Formula & Symmetry & System & Method & Remark & Result & measured \\
\hline
Hg2Zn2Se3Te & Cm & (001) biaxial strain, ε = +1.2% & r2SCAN & - & lattice parameter along the a axis 14.34 Å; b 4.316 Å; unit-cell edge length c 7.289 Å; volumetric mass density 6.725 g/cm^3; mean nearest-neighbour (NN) spacing 2.535 Å; min. Se–1NN distance 2.442 Å & - \\
In4NP3 & P3m1 & - & r2SCAN & - & lattice parameter along the a axis 4.020 Å; unit-cell edge length c 13.19 Å; volumetric mass density 5.093 g/cm^3; mean nearest-neighbour (NN) spacing 2.406 Å & - \\
Ca4BiTe2Br & I4/mmm & under 1.5 GPa pressure & HSE06 & - & lattice parameter along the a axis 6.269 Å; unit-cell edge length c 12.67 Å; volumetric mass density 4.696 g/cm^3; mean nearest-neighbour (NN) spacing 3.114 Å; min. Br–1NN distance 3.135 Å; maximum first-shell bond length around bromine 3.257 Å & - \\
GaAl2P2As & Imm2 & - & r2SCAN & - & lattice parameter along the a axis 3.919 Å; b 3.919 Å; unit-cell edge length c 16.59 Å; volumetric mass density 3.397 g/cm^3; mean nearest-neighbour (NN) spacing 2.389 Å & - \\
Cd4SSe3 & Cm & - & r2SCAN & - & lattice parameter along the a axis 15.85 Å; b 4.296 Å; unit-cell edge length c 7.437 Å; volumetric mass density 5.335 g/cm^3; mean nearest-neighbour (NN) spacing 2.603 Å; β (conventional cell) 118.0 ° & - \\
Sc-Ru-Al compound Sc2Ru2Al & Immm & - & r2SCAN & - & lattice parameter along the a axis 4.047 Å; b 5.575 Å; unit-cell edge length c 7.781 Å; volumetric mass density 6.035 g/cm^3; mean nearest-neighbour (NN) spacing 2.607 Å; min. Al–1NN distance 2.540 Å & - \\
Ga6N2P3As & P3m1 & - & r2SCAN & - & lattice parameter along the a axis 3.674 Å; unit-cell edge length c 18.00 Å; volumetric mass density 4.846 g/cm^3; mean nearest-neighbour (NN) spacing 2.175 Å & - \\
TaVPt6 & Cmmm & +2.4% biaxial strain in the (001) plane & r2SCAN & - & lattice parameter along the a axis 5.654 Å; b 8.166 Å; unit-cell edge length c 5.440 Å; volumetric mass density 18.54 g/cm^3; mean nearest-neighbour (NN) spacing 2.712 Å; min. Pt–1NN distance 2.704 Å & - \\
lithium indium gallium oxide (Li2InGaO4) & I-4 & - & HSE06 & - & lattice parameter along the a axis 4.542 Å; unit-cell edge length c 9.161 Å; volumetric mass density 4.611 g/cm^3; mean nearest-neighbour (NN) spacing 1.916 Å; min. O–1NN distance 1.856 Å; maximum first-shell bond length around oxygen 2.050 Å & - \\
MgSnPAs & I2_12_12_1 & - & r2SCAN & - & lattice parameter along the a axis 5.949 Å; b 6.022 Å; unit-cell edge length c 11.71 Å; volumetric mass density 3.939 g/cm^3; mean nearest-neighbour (NN) spacing 2.556 Å & - \\
magnesium selenide (MgSe) & P4_2/mnm & - & r2SCAN & - & lattice parameter along the a axis 7.164 Å; unit-cell edge length c 4.271 Å; volumetric mass density 3.129 g/cm^3; mean nearest-neighbour (NN) spacing 2.555 Å; average bond length from Mg to its 4 closest atoms 2.574 Å & MgSe (rock salt, Fm-3m): density = 4.2 g/cm³ \\
Mn4Fe2GeSi & P-4m2 & - & r2SCAN & doubtful & lattice parameter along the a axis 4.057 Å; unit-cell edge length c 5.758 Å; volumetric mass density 7.574 g/cm^3; mean nearest-neighbour (NN) spacing 2.479 Å; min. Fe–1NN distance 2.472 Å; maximum first-shell bond length around iron 2.934 Å & - \\
Li2Ta2SeS3 & P3m1 & - & r2SCAN & - & lattice parameter along the a axis 3.383 Å; unit-cell edge length c 13.11 Å; volumetric mass density 7.041 g/cm^3; mean nearest-neighbour (NN) spacing 2.521 Å & - \\
Au4Zr2Se3S3 & Cm & - & PBEsol & doubtful & lattice parameter along the a axis 18.80 Å & - \\
Al6P5As & P3m1 & under 1 GPa pressure & r2SCAN & - & lattice parameter along the a axis 3.879 Å; unit-cell edge length c 19.00 Å; volumetric mass density 2.627 g/cm^3; mean nearest-neighbour (NN) spacing 2.366 Å; min. As–1NN distance 2.405 Å; maximum first-shell bond length around arsenic 2.441 Å & - \\
MnFeNi4 & Pmmm & - & r2SCAN & - & lattice parameter along the a axis 2.599 Å; b 3.348 Å; unit-cell edge length c 7.777 Å; volumetric mass density 8.480 g/cm^3; mean nearest-neighbour (NN) spacing 2.477 Å; average bond length from Fe to its 12 closest atoms 2.501 Å & - \\
beta-Ga2O3 & - & uniaxial strain ε = -0.8% along [100] & r2SCAN & - & lattice parameter along the a axis 12.19 Å; b 3.055 Å; unit-cell edge length c 5.841 Å; volumetric mass density 5.896 g/cm^3; mean nearest-neighbour (NN) spacing 1.866 Å; min. Ga–1NN distance 1.839 Å & Ga2O3 (C2/m): a = 4.982, c = 13.433 Å (298 K, on the paper's own axes); unstrained Ga2O3 (beta, C2/m): density = 5.88 g/cm³ \\
ZnZrF6 & R-3 & - & PBEsol & doubtful & lattice parameter along the a axis 5.677 Å; unit-cell edge length c 13.95 Å; average distance from the Zn site to its 6 nearest neighbors 2.019 Å & - \\
W4SeTe7 & Cm & uniaxial strain ε = -1.6% along [001] & r2SCAN+rVV10 & - & lattice parameter along the a axis 28.98 Å; b 3.518 Å; unit-cell edge length c 5.977 Å; volumetric mass density 9.510 g/cm^3; mean nearest-neighbour (NN) spacing 2.667 Å; min. Te–1NN distance 2.705 Å & - \\
yttrium manganese gallium carbide (YMn2Ga2C) & P4/mmm & - & r2SCAN & - & lattice parameter along the a axis 4.024 Å; unit-cell edge length c 5.541 Å; volumetric mass density 6.482 g/cm^3; mean nearest-neighbour (NN) spacing 2.279 Å; min. Y–1NN distance 2.770 Å; maximum first-shell bond length around yttrium 3.424 Å & - \\
Sn2GeSi & P-4m2 & under 8 GPa pressure & r2SCAN & - & lattice parameter along the a axis 4.149 Å; unit-cell edge length c 5.842 Å; volumetric mass density 5.582 g/cm^3; mean nearest-neighbour (NN) spacing 2.530 Å; min. Ge–1NN distance 2.552 Å; maximum first-shell bond length around germanium 2.552 Å & - \\
InGa6As5Sb2 & Imm2 & (001) biaxial strain, ε = +2% & r2SCAN & - & lattice parameter along the a axis 4.226 Å; b 4.234 Å; unit-cell edge length c 40.29 Å; volumetric mass density 5.303 g/cm^3; mean nearest-neighbour (NN) spacing 2.540 Å; min. As–1NN distance 2.502 Å & - \\
Nb3W2Mo & Amm2 & - & r2SCAN & - & lattice parameter along the a axis 4.543 Å; b 4.573 Å; unit-cell edge length c 9.650 Å; volumetric mass density 12.30 g/cm^3; mean nearest-neighbour (NN) spacing 2.780 Å & - \\
RuPtO4 & Cmmm & at 2 GPa & r2SCAN & - & lattice parameter along the a axis 6.364 Å; b 6.373 Å; unit-cell edge length c 3.129 Å; volumetric mass density 9.425 g/cm^3; mean nearest-neighbour (NN) spacing 1.957 Å; min. Ru–1NN distance 1.937 Å & - \\
Sc2SiGeSe6 & R3 & (0001) biaxial strain, ε = -1.5% & r2SCAN+D3(BJ) & - & lattice parameter along the a axis 6.427 Å; unit-cell edge length c 20.10 Å; volumetric mass density 4.603 g/cm^3; mean nearest-neighbour (NN) spacing 2.386 Å; min. Sc–1NN distance 2.708 Å; maximum first-shell bond length around scandium 2.745 Å & - \\
gallium aluminum antimonide (GaAl6Sb7) & I-4m2 & - & r2SCAN & - & lattice parameter along the a axis 4.373 Å; unit-cell edge length c 43.03 Å; volumetric mass density 4.374 g/cm^3; mean nearest-neighbour (NN) spacing 2.672 Å & - \\
Al2NP & P3m1 & at 3 GPa & r2SCAN & - & lattice parameter along the a axis 3.444 Å; unit-cell edge length c 17.07 Å; volumetric mass density 2.812 g/cm^3; mean nearest-neighbour (NN) spacing 2.021 Å; min. P–1NN distance 2.226 Å; maximum first-shell bond length around phosphorus 2.346 Å & - \\
BiSbIn2O6 & Pmn2_1 & uniaxial strain ε = +1% along [001] & r2SCAN & - & lattice parameter along the a axis 8.029 Å; b 6.105 Å; unit-cell edge length c 5.574 Å; volumetric mass density 7.979 g/cm^3; mean nearest-neighbour (NN) spacing 2.110 Å; min. Bi–1NN distance 2.151 Å & - \\
AlAsSiS & P3m1 & - & HSE06+D3 & - & lattice parameter along the a axis 3.627 Å; unit-cell edge length c 8.015 Å; volumetric mass density 2.946 g/cm^3; mean nearest-neighbour (NN) spacing 2.338 Å; average bond length from S to its 3 closest atoms 2.312 Å & - \\
strontium silver gold oxide (Sr2AgAuO4) & C2/m & (100) biaxial strain, ε = +1% & HSE06 & - & lattice parameter along the a axis 6.993 Å; b 9.951 Å; unit-cell edge length c 3.645 Å; volumetric mass density 7.124 g/cm^3; mean nearest-neighbour (NN) spacing 2.149 Å; min. Sr–1NN distance 2.553 Å & - \\
BaB2SiS6 & P1 & - & r2SCAN & - & lattice parameter along the a axis 5.795 Å; b 5.922 Å; unit-cell edge length c 5.997 Å; volumetric mass density 3.255 g/cm^3; mean nearest-neighbour (NN) spacing 2.089 Å & - \\
rock-salt BaPo & - & - & r2SCAN & - & lattice parameter along the a axis 7.206 Å; volumetric mass density 6.148 g/cm^3; mean nearest-neighbour (NN) spacing 3.603 Å; average bond length from Po to its 6 closest atoms 3.603 Å & a = 7.119 Å, density = 6.3 g/cm³ (halite type) \\